DFT results

Compound & Symmetry & experiment & Method & Result \\
\hline
GaAlN$_2$ (gallium aluminum nitride) & Pmc2$_1$ & Al0.5Ga0.5N (alloy, P63mc): electronic permittivity = 4.4 (film, in the basal plane, infrared ellipsometry) & r2SCAN & bandgap temperature coefficient dE_g/dT at room temperature -0.44 meV/K; band gap ZPR -342 meV; band gap renormalization at room temperature -406 meV; ΔE$_g$ (0 K → 300 K) -64 meV; average electronic dielectric constant 4.80 \\
Mg(BF$_4$)$_2$ (magnesium tetrafluoroborate) & C2/m & - & r2SCAN & explicit (electron-phonon) part of the temperature derivative of the energy gap at room temperature -1.34 meV/K; electron-phonon zero-point renormalization of the band gap (fixed lattice) -1172 meV; vibrational correction to the static bandgap at room temperature without lattice expansion -1427 meV \\